With AM05, we obtain for Hf2Si (I4/mcm, No. 140) (-2% strain applied along the [110] axis) a volume of 18 Å³ per atom.
With HSE06, we obtain for Ga2AlB2P5 (Imm2, No. 44) a volume of 16 Å³ per atom.
Calculations on V3Mo5 (P4/mmm) with r²SCAN yield a volume of 15 Å³ per atom.
With r²SCAN, we obtain for MgScWO4 (Imma) a volume of 11 Å³ per atom.
Calculations on Sr2H4SeS3 (Cm, No. 8) (-1% strain applied along the [001] axis) with rVV10 yield a volume of 22 Å³ per atom.
Calculations on AuO (P4_2/mmc, No. 131) with r²SCAN+D4 yield a volume of 15 Å³ per atom.
Calculations on Al4ZrY (F-43m, No. 216) with AM05+U yield a volume of 19 Å³ per atom.
Calculations on Fe2Sc3Mg (P4/mmm, No. 123) with r²SCAN+rVV10 (remark: doubtful: the cells may be in different spin or electronic states, so their differences needn't come from the stated change) yield a volume of 18 Å³ per atom.
When Fe2AlB2 (Cmmm) is measured, the volume is 9.28 Å³/atom (diffraction). With rMS-RPBEl, we obtain for Fe2AlB2 (Cmmm) a volume of 9 Å³ per atom.
Calculations on Ga5NiLa (P4/mmm, No. 123) with MACE-MPA-0 (machine-learned potential) yield a volume of 19 Å³ per atom.
With PBEsol, we obtain for AlGa2In (Pmmm, No. 47) a volume of 20 Å³ per atom.
Measurements on MgTe (P63mc) find a volume of 33.00 Å³/atom (diffraction). Calculations on MgTe (F-43m, No. 216) with LDA yield a volume of 33 Å³ per atom.
Calculations on Sc3Te2Se (P-3m1, No. 164) with rev-vdW-DF2 yield a volume of 23 Å³ per atom.
Calculations on Cu2GaAl3 (P-4m2) with MACE-MPA-0 (machine-learned potential) yield a volume of 16 Å³ per atom.
With PET-OMat-S (machine-learned potential), we obtain for TlCs4ICl4 (I4/m, No. 87) a volume of 45 Å³ per atom.
When unstrained In2Ag (I4/mcm) is measured, the volume is 22.17 Å³/atom (diffraction). With PET-OMAD-S (machine-learned potential), we obtain for CuAl2-type In2Ag (-4.5% (110) biaxial strain) a volume of 21 Å³ per atom.
Calculations on AgVGe (P4/nmm) with SevenNet-l3i5 (machine-learned potential) yield a volume of 16 Å³ per atom.
With PBEsol, we obtain for AgK2OBr (P4/mmm, No. 123) a volume of 24 Å³ per atom.
Calculations on NiZrHfS4 (Cm, No. 8) (+2% (001) biaxial strain) with HISS yield a volume of 20 Å³ per atom.
With PET-OMat-S (machine-learned potential), we obtain for Pd2NiSc9 (Immm, No. 71) a volume of 21 Å³ per atom.
Calculations on BeZn3STe3 (R3m) with r²SCAN yield a volume of 25 Å³ per atom.
Calculations on CuIn3N2S2 (P-4m2) with r²SCAN yield a volume of 18 Å³ per atom.
Calculations on Zr2N2Se (P6_3/mmc, No. 194) (under 4 GPa) with SevenNet-0 (machine-learned potential) yield a volume of 15 Å³ per atom.
In the lab, PtMn3N (Pm-3m) shows a volume of 12.53 Å³/atom (diffraction). Calculations on PtMn3N (P-4m2, No. 115) with PBEsol yield a volume of 11 Å³ per atom.
Calculations on SbAs3N4O4 (P1) with PBEsol yield a volume of 16 Å³ per atom.
Calculations on Cu2Ru (P-3m1, No. 164) with r²SCAN yield a volume of 12 Å³ per atom.
Calculations on GaInP2 (P3m1, No. 156) with HSE06 yield a volume of 23 Å³ per atom.
Calculations on BaSI (C2/m, No. 12) with r²SCANh yield a volume of 37 Å³ per atom.
With vdW-DF3-opt1, we obtain for HfZrRu2Sb2 (P-4m2) (-1.2% uniaxial strain along [110]) a volume of 20 Å³ per atom.
With SG4, we obtain for CaMg5P4 (P-3m1) a volume of 20 Å³ per atom.
Calculations on MgCd4Se5 (R3m) (-2.4% biaxial strain in the (0001) plane) with r²SCAN yield a volume of 28 Å³ per atom.
Calculations on TlGa2Al3As6 (P3m1) with r²SCAN+SOC yield a volume of 24 Å³ per atom.